- ZnSnN2 (R3m): PET-MAD-S 1.6+D3(BJ) (machine-learned potential) (remark: without LO-TO splitting) top optical phonon 666 cm-1
- brunogeierite (GeFe$_{2}$O$_{4}$), antiferromagnetic order between adjacent (001) planes: r²SCAN+rVV10 (remark: doubtful: it includes the strain energy of another functional's geometry) energy relative to the ferromagnetic start 54.35 meV per Fe atom
- GaAl$_{2}$P$_{3}$ (Cm, no. 8), uniaxially strained by +4.5% along [001]: PBE energy relative to the unstrained cell 19.68 meV/atom, uniaxial stress, positive in tension 6.668 GPa
- cesium hexafluoroniobate (R$\bar{3}$, no. 148), uniaxially strained by -0.5% along [0001]: PBEsol static permittivity 6.7
- Ga$_{2}$Al$_{3}$BP$_{6}$ (P3m1, no. 156): PBE energy of formation -0.37 eV/atom
- NbN (Fm-3m): PBEsol volume 10.6 Å³/atom; vs expt.: volume 10.52 Å³/atom (diffraction)
- CaMgFe4O8 (R3m): rigid-ion Morse (force field) lowest optical phonon at the zone centre (negative if imaginary) 147.8 cm⁻¹
- 2H-SnS2 (P-3m1), +3.6% shear strain between [1-100] and [0001]: PBE+D3(BJ) lowest optical phonon at the zone centre (negative if imaginary) 199.2 cm⁻¹
- gamma′-NiFe$_{3}$N: PBEsol theoretical band gap 0.00 eV
- CoTi$_{2}$O$_{4}$ (Fd$\bar{3}$m, no. 227): MS2 (remark: doubtful: it includes the strain energy of another functional's geometry) energy of formation -2.57 eV/atom
- BaBiO$_{2}$Br (I4mm, no. 107), uniaxially strained by -2% along [110]: PET-OMAD-S (machine-learned potential) volume 21.8 Å³/atom
- ordered Ca$_{0.5}$Sr$_{0.5}$TiO$_{3}$ (P4/mmm, no. 123), under 1.5 GPa: r2SCAN lattice constant a 3.876 Å, lattice constant c 7.749 Å, density 4.555 g/cm³, mean distance to the nearest neighbour 2.091 Å, shortest distance from O to its first shell of neighbours 1.913 Å, longest distance from O to its first shell of neighbours 1.962 Å
- C5Si7 (P3m1): PBE volume 12.0 Å³/atom
- Ta$_{4}$Co$_{7}$Ge$_{6}$ (Im$\bar{3}$m, no. 229): PBE (remark: without LO-TO splitting) top optical phonon 297 cm-1
- Ni$_{2}$OSBr$_{2}$ (Pmm2, no. 25), under 1.5 GPa: LDA volume 16.7 Å³/atom
- Ga2AlP3 (P3m1): LDA mean electron mass 0.36 m_e